Simulation summary

Within HSE06, CaMg2Bi2 (space group P-3m1) is found to have a calculated band gap of 1.1 eV.
The V_N× defect in N₂O₃Ti₃ (space group Cmcm) (N-rich) was studied in r2SCAN, where its formation energy equals 2.4 eV.
AcIn₂Sr (space group Fm3̄m) was studied in r2SCAN, where its net magnetic moment equals 0.0 μB per atom.
F₁₈InSb₃ (space group P3̄c1) was studied in r2SCAN, where its volume equals 14 Å³ per atom. Measurements on F18InSb3 (P-3c1) find a volume of 14.25 Å³/atom (200 K, diffraction).
Within r2SCAN, GdSbZr (space group I4/mmm) is found to have a volume of 26 Å³ per atom.
Within r2SCAN, AlCoNi₂Si₅(102̄) (space group C2/c) (NM calculation) is found to have a work function of 4.9 eV.
BrIrNd (space group R3̄m) was studied in rev-vdW-DF2, where its elongation of the equilibrium shape equals 1, its flatness of the equilibrium shape equals 10.12, its share of the equilibrium shape on its main form of face equals 84 %, its mean surface energy of the equilibrium shape equals 0.25 J/m² and its sphericity of the equilibrium shape equals 0.44.
wurtzite ZnO (space group P63mc) was studied in r2SCANh, where its calculated least direct gap equals 2.15 eV, its density equals 5.75 g/cm³ and its energy above competing phases equals -995 meV/atom. Experimentally, ZnO (P63mc) has a band gap of 3.4 eV (wurtzite, 300 K) and a density of 5.6 g/cm³ (zincite).
Within r2SCAN, Mg₁₅Sn (space group P6̄m2) is found to have a volume of 23 Å³ per atom.
Within r2SCAN+rVV10, AgAs₃Ge₂ (space group Cc) is found to have a density of 5.61 g/cm³, an energy above competing phases of 83 meV/atom, a cohesive energy of 3.38 eV/atom and a states at Fermi level of 0.05 per eV per atom.
Within r2SCAN, PoSnTh (space group I4/mmm) is found to have a density of 9.91 g/cm³, an energy above competing phases of -106 meV/atom, a cohesive energy of 4.73 eV/atom and a states at Fermi level of 0.17 per eV per atom.
GeN₂Sr₂(001) (space group P4₂/mbc) was studied in r2SCAN, where its surface energy equals 0.5 J/m².
The V_N× defect in CHf₄NSn₂ (space group P3̄m1) was studied in r2SCAN, where its change of the net moment by a vacancy equals 0.00 μB.
La3AsO6 (space group Cmc21) was studied in r2SCAN, where its density equals 5.75 g/cm³, its energy above competing phases equals 43 meV/atom and its cohesive energy equals 6.30 eV/atom.
Within r2SCAN, the Hᵢ defect in AsAu₃Sr₂ (space group Fmmm) (remark: in a cell of 12 atoms) is found to have a binding energy of one added H atom of -0.26 eV and a volume that one added H atom takes up of 4.5 Å³.
In₇NpPt₂ (space group I4/mmm) was studied in r2SCAN, where its largest atomic moment equals 3.85 μB, its magnetisation equals 0.00 T, its size of the spin polarisation at Fermi level equals 0.00 % and its lead of parallel spins over the best other order equals -9 meV per magnetic atom.